DFT results

K2MnPbS4 in I222, No. 23
functional: DFT-r2SCAN
volume per atom: 26 Å^3/atom

Hg3S4Tl2 in C2, No. 5
functional: r2SCAN+rVV10
E_f: -0.3 eV atom⁻¹

Cu2MgO4 in Fd-3m, No. 227
functional: DFT-r2SCAN
volume per atom: 10 Å^3/atom

CoNiO2 in P4/mmm, No. 123
functional: r2SCAN+U
largest site-resolved magnetic moment: 2.58 μ_B
magnetic polarization J: 0.00 T
min(E_non-FM) − EFM: -88 meV per magnetic atom

Au2CsSb in I4_1/amd, No. 141
functional: DFT-HSE06
volume per atom: 42 Å^3/atom

paraelectric hexagonal YMnO3 in P63/mmc
functional: DFT-r2SCAN
volume per atom: 12 Å^3/atom
expt.: YMnO3 (P63cm): volume 12.41 Å³/atom (293 K, diffraction)

B1 TbTe
functional: r2SCAN+rVV10
remark: 4f levels left out
calculated VBM–CBM gap: 0.0 eV

hexagonal AlPdY
functional: DFT-r2SCAN
E_f: -0.9 eV atom⁻¹

Cu2O5RbV in P4mm, No. 99
functional: DFT-r2SCAN
volume per atom: 15 Å^3/atom

SrOsO4(OH)2 in P1
functional: DFT-r2SCAN
E_f: -1.5 eV atom⁻¹

NaP2Pd4 in P4_2/mnm, No. 136
functional: r2SCAN+rVV10
E_f: -0.5 eV atom⁻¹

Co2F3HO in P-3m1, No. 164
functional: r2SCAN+rVV10
net magnetization: 0.0 μB per atom

CrCo2B4 in Immm
functional: DFT-PBE
compression modulus: 300 GPa

Ba2Po6Ru in Fm-3m, No. 225
functional: r2SCAN+rVV10
largest site-resolved magnetic moment: 0.58 μ_B
magnetic polarization J: 0.00 T
absolute spin polarisation at the Fermi level: 0.0 %
min(E_non-FM) − EFM: -5.9 meV per magnetic atom

Li2Pd2U in I4/mmm, No. 139
functional: DFT-r2SCAN
mass per unit volume: 8.90 g/cm^3
energy relative to competing phases: 72 meV/atom
atomisation energy per atom: 3.70 eV atom⁻¹
density of states at the Fermi level: 0.65 per eV per atom

GdLuO3 in R-3
functional: DFT-r2SCAN
net magnetization: 0.0 μB per atom

Co2IO6 in R3, No. 146
functional: DFT-r2SCAN
net magnetization: 0.0 μB per atom

Cr3O10V3 in P-1, No. 2
functional: r2SCAN+U
calculated Eg (direct): 1.05 eV

Au2BaC6CdN6 in P1, No. 1
functional: DFT-PBEsol
net magnetization: 0.0 μB per atom

GeNi2ScZn2 in P6/mmm, No. 191
functional: DFT-PBE
mass per unit volume: 6.84 g/cm^3
energy relative to competing phases: 76 meV/atom
atomisation energy per atom: 3.70 eV atom⁻¹
density of states at the Fermi level: 0.49 per eV per atom

Cl6HgPb2 in Pmc2_1, No. 26
functional: r2SCAN+rVV10
net magnetization: 0.0 μB per atom

hcp HMo
functional: DFT-r2SCAN
volume per atom: 9 Å^3/atom

Ac2GeI2 in R-3m, No. 166
functional: DFT-HSE06
calculated VBM–CBM gap: 0.9 eV

RbAu in P63/mmc
functional: DFT-PBE
volume per atom: 56 Å^3/atom
expt.: RbAu (Pm-3m): volume 34.64 Å³/atom (diffraction)

2H-WSeS in P63mc
functional: DFT-r2SCAN
volume per atom: 20 Å^3/atom

HO2RaV in Cmcm, No. 63
functional: r2SCAN+U+rVV10
volume per atom: 14 Å^3/atom

IOSc in C2/m, No. 12
functional: r2SCAN+rVV10
E_f: -2.8 eV atom⁻¹

CuLaRaSe3 in Cmcm, No. 63
functional: DFT-r2SCAN
energy cost of selenium loss to the elemental solid: 1.15 eV per Se atom
first-step mass loss due to Se release: 5.9 %

FO5RbRu2 in I4_1md, No. 109
functional: DFT-HSE06
calculated VBM–CBM gap: 1.5 eV

As3Ca2Mg4P in P3m1, No. 156
functional: r2SCAN+rVV10
mass per unit volume: 3.18 g/cm^3
energy relative to competing phases: 3 meV/atom
atomisation energy per atom: 3.58 eV atom⁻¹

TiCl3 in P63/m
functional: DFT-PBE
volume per atom: 36 Å^3/atom
expt.: TiCl3 (R-3): volume 24.04 Å³/atom (diffraction)

rock-salt CsF in Fm-3m
functional: B3LYP
net magnetization: 0.0 μB per atom